Simulation summary

FeB-type lanthanum monosilicide / PBEsol / ΔH_f -0.77 eV per atom [experiment: formation enthalpy -130 kJ/mol (298 K)]
L12 MnPt3, neutral Pt-on-Mn antisite defect (Pt(Mn)), 32-atom cell / PBE / avg. 1NN radial relaxation around the defect (+ outward, − inward) 0.023 Å / maximum host-atom displacement 0.023 Å
alpha-germanium monoselenide, free-standing 2D crystal, 4 layers / revPBE / electron affinity 3.55 eV [experiment: GeSe (Pnma): electron affinity 4.27 eV (ionisation energy less the band gap)]
rhombohedral MnHgTe2 [R3m, rhombohedral], (11-20) face, 9.1 Å film / PET-OMat-S (machine-learned potential) (remark: not the ground state) / surface energy γ 0.18 J m-2
tetragonal copper thiochromite (CuCr2S4) [I4_1/amd, tetragonal] / LDA / DOS within ~0.4 eV of E_F 0.422 states/eV per atom / spin polarization near the Fermi level 75.25 % / largest atomic spin magnetic moment 2.676 Bohr magnetons
trigonal MgZn5O6 [P3m1, trigonal], neutral Zn vacancy (V(Zn)) (site 5 of 5), 36-atom cell, from the pure elements / PBEsol / E_f 5.52 eV
ZrTi2N3 [I4/mmm] / PBEsol / length of lattice vector a 3.078 Å / lattice parameter c 13.00 Å / mass per unit volume 6.173 g cm⁻³ / mean nearest-neighbor separation 2.085 Å / minimum interatomic distance 2.040 Å
rhombohedral indium(III) oxide, (0001) face, 4.9 Å film / PBEsol / VBM depth below vacuum 5.67 eV [experiment: In2O3 (Ia-3): ionisation energy 8.15 eV]
hexagonal antiperovskite LiBa3N, neutral Li vacancy (V(Li)), 30-atom cell / r²SCAN / DOS within ~0.4 eV of E_F 0.756 states/eV per atom
monoclinic sodium hydrogen sulfide (NaHS) [P2_1/m, monoclinic] / r²SCAN / minimum interatomic distance 1.344 Å
trigonal MgZn7S6Se2 [P3m1, trigonal] / PBEsol+SOC / calculated maximum gap around the Fermi energy 1.371 eV / calculated E_gap (HOMO-LUMO) 1.371 eV
rhombohedral Y4HfZr3O14 [R-3m, rhombohedral] / PW91 (remark: doubtful: it includes the strain energy of another functional's geometry) / enthalpy of mixing ΔH_mix from the Fd-3m end members Y2Hf2O7 and Y2Zr2O7 0.166 meV atom⁻¹
rhombohedral ordered CdS0.8Se0.2 [R3m, rhombohedral], (11-20) face, 8.3 Å film / PBEsol / electron affinity 4.34 eV
matlockite-type SrFCl, Se replacing Cl (Se(Cl)), 1 in 8 / PBEsol+D3(BJ) / total spin moment m_s of the cell 1 Bohr magnetons / largest atomic spin magnetic moment 0.638 Bohr magnetons
orthorhombic ordered Hf0.5Ti0.5Si [Pmc2_1, orthorhombic], (010) face, 10.3 Å film / PBE / surface energy γ 2.35 J m-2
monoclinic In4Te2SeS [Pm, monoclinic], free-standing 2D crystal, 2 layers / MACE-MPA-0+D3(BJ) (machine-learned potential) / cleaving energy 0.28 J m-2
monoclinic Ti3Mo3Al11Ga [Cm, monoclinic], close pair / r²SCAN (remark: doubtful: the cells may differ in a second way, such as a distortion that only some of them made, so their differences needn't come from the stated change) / DOS within ~0.4 eV of E_F 0.567 states/eV per atom
monoclinic Hf2ZrS3Se3 [Cm, monoclinic], free-standing 2D crystal, 2 layers / PBE+D3(BJ) / VBM depth below vacuum 5.69 eV
rhombohedral lithium bismuthate (LiBiO3) [R-3c, rhombohedral], (11-20) face, 10.8 Å film / PBE+D3(BJ) (remark: doubtful: it includes the strain energy of another functional's geometry) / surface energy γ 1.39 J m-2
monoclinic NiCu5 [C2/m, monoclinic], (010) face, 11.3 Å film / PBEsol / E_vac − E_F 4.61 eV
alpha-tungsten disilicide, (110) face, 6.8 Å film / PBEsol / surface energy γ 2.54 J m-2
3C-gallium(III) phosphide, (110) face, 7.7 Å film / PBE+D4 (remark: doubtful: it includes the strain energy of another functional's geometry) / surface energy γ 1.08 J m-2 [experiment: surface energy 1.9 J/m² (zinc-blende, (110) face)]
tetragonal BeZnO2 [I-42d, tetragonal], (110) face, 4.6 Å film / HSE06@PBE / calculated band-gap energy 4.41 eV
monoclinic Si4CGe3 [Pm, monoclinic], B replacing C (B(C)) (site 2 of 2), 1 in 4 / PBEsol (remark: doubtful: it includes the strain energy of another functional's geometry) / substitution energy E_sub -0.88 eV